Computed values

In experiments on unstrained HfS1.2Se0.8 (alloy, CdI2-type layered hexagonal, P-3m1), the band gap is 1.66 eV (300 K, optical absorption). We ran PBE on Hf5S6Se4 (space group P3m1, No. 156) (+2% biaxial strain in the (0001) plane) and found that its theoretical band gap is 0.44 eV.
When KLi2BN2 (space group I4/mmm, No. 139) (+1.5% biaxial strain in the (110) plane, other dimensions held) is calculated with HSE06@PBE, the theoretical band gap is 4.67 eV.
We ran PBE on a two-dimensional crystal of WS2 (+2% biaxial strain in its plane) and found that its energy relative to the unstrained cell is 12.15 meV/atom and its mean in-plane stress, positive in tension is 3.273 N/m.
We ran PBE+D3(BJ) on AlB3N4 (space group Imm2, No. 44) (at 1.5 GPa) and found that its theoretical smallest direct gap is 2.646 eV.